[LDA] rock salt NaCl (Fm-3m, cubic): theoretical Eg = 4.80 eV; vs expt.: band gap 8.5 eV (rock-salt, approximate)
[PBEsol] TiAg intermetallic (P-6m2, hexagonal), under 7.5 GPa: theoretical Eg = 0.00 eV
[SCAN] PdPtSn2 (Pmn21), on the lattice of PdNiSn2: theoretical Eg = 0.00 eV
[r²SCANh] cesium niobium tungsten oxide (CsNbWO₆) (Imma, orthorhombic), (100)-plane biaxial strain: +3%: theoretical Eg = 3.74 eV; vs expt.: unstrained CsNbWO6 (alloy, Fd-3m): band gap 3.5 eV (diffuse reflectance)
[PBE0@PBE] Sr₂CP₂Cl₂ (C2/m, monoclinic), (001)-plane biaxial strain: -3%: theoretical Eg = 2.83 eV
[HSE06@PBE] lutetium gallium aluminum selenide (LuGa₂AlSe₆) (R3, rhombohedral) (remark: doubtful: the step to a band edge, which was taken from another method's bands, may not hold here): theoretical Eg = 0.79 eV
[PBEsol] Mg3Au (P63/mmc), +1.6% biaxial strain in the (0001) plane: theoretical Eg = 0.00 eV
[HSE06@PBE] ordered AlAs₀.₅P₀.₅ (P2₁/m, monoclinic): theoretical Eg = 0.93 eV
[HSE06@PBE] CsGaO2 (Fd-3m), at 5 GPa: theoretical Eg = 5.21 eV
[WC] wurtzite GeC, under 3 GPa: theoretical Eg = 2.32 eV
[PBEsol] Al2TaPO8 (P2): theoretical Eg = 3.51 eV
[PBEsol] ordered GaP₀.₅As₀.₅ (P3m1, trigonal): theoretical Eg = 0.81 eV; vs expt.: GaP0.5As0.5 (alloy, F-43m): band gap 2.0 eV (300 K)
[LDA] chromium iodide (CrI₂) (P2₁, monoclinic), uniaxial strain ε = -1% along [100] (remark: doubtful: the gap is so narrow that the bands may be crossed or inverted): theoretical Eg = 0.04 eV
[PBEsol+D3] magnesium zinc oxide (Mg₂ZnO₃) (P-3m1, trigonal), (11-20)-plane biaxial strain: -0.5%: theoretical Eg = 3.11 eV
[revPBE] molybdenum ruthenium nitride (MoRuN₂) (P3m1, trigonal), under 20 GPa: theoretical Eg = 0.00 eV
[HSE06] epsilon-CoSi, ε = -4.5% along [110], all other strain components zero: theoretical Eg = 0.00 eV